Calculated properties

Formula  Space group  System  Theory  Result  measured
MgS  P63mc  -  PW91  effective mass of electrons 0.25 mₑ  -
hcp Ru  P63/mmc  -  PET-OMAD-S (machine-learned potential)  volume 13.3 A^3/atom  volume 13.55 Å³/atom (diffraction)
orthorhombic CSi3O8  Cmmm, no. 65  -  PBEsol  B_0 247 GPa  -
tetragonal Ti2Pt2SiGe  P-4m2, no. 115  +0.8% biaxial strain in the (001) plane  PBE  lattice parameter a 4.233 angstrom; c-axis lattice parameter 11.78 angstrom; D_calc 9.226 g/cm³; avg. NN distance r_NN 2.568 angstrom; shortest Pt–neighbor distance in the first coordination shell 2.547 angstrom; distance from platinum to the furthest atom in its first coordination sphere 2.609 angstrom  -
orthorhombic SnHfO4  Cmmm, no. 65  -  PBE  lowest optical phonon frequency at Γ (imaginary shown as negative) 118.9 cm-1  -
monoclinic FeCo2  C2/m, no. 12  +1.5% uniaxial strain along [001]  MEAM (force field)  E_strain 2.334 meV atom⁻¹; σ (uniaxial, tension positive) 3.932 GPa  -
tetragonal Pb2TiSnO6  P4/mmm, no. 123  -  PBEsol  computed energy band gap 1.83 eV  -
cubic LiBaCl3  Pm-3m, no. 221  -  PBEsol  G_Hill 23.55 GPa; Young's modulus (Voigt–Reuss–Hill average) 58.83 GPa; stiffness matrix element C11 74.00 GPa; stiffness matrix element C12 21.59 GPa; stiffness matrix element C44 21.93 GPa  -